r2SCAN+rVV10 run on tetragonal Pb2SeS (space group P4/mmm) finished: calculated E_gap = 0.45 eV; vs experiment: PbS0.5Se0.5 (alloy, Fm-3m): band gap 0.33 eV (300 K)
LDA run on orthorhombic KCa2BiO5 (space group Immm) finished: calculated E_gap = 1.42 eV
DD-RSH-CAM run on rhombohedral Li2CaMgBr6 (space group R3) finished: calculated E_gap = 6.96 eV
HSE run on monoclinic Fe2RuNi2Cu (space group C2), spins parallel finished: calculated E_gap = 0.00 eV
MN15-L run on rhombohedral MgGa2HfO6 (space group R3), -1.5% uniaxial strain along [0001] finished: calculated E_gap = 4.79 eV
r2SCAN+D4 run on monoclinic KrF3 (space group P2_1/c), at 1.5 GPa finished: calculated E_gap = 2.98 eV
GGA-PBEsol run on orthorhombic LaAuOS (space group Cmme) finished: calculated E_gap = 0.77 eV
SCAN run on Sn4GeSiC2 (space group Pm), at 8 GPa finished: calculated E_gap = 0.00 eV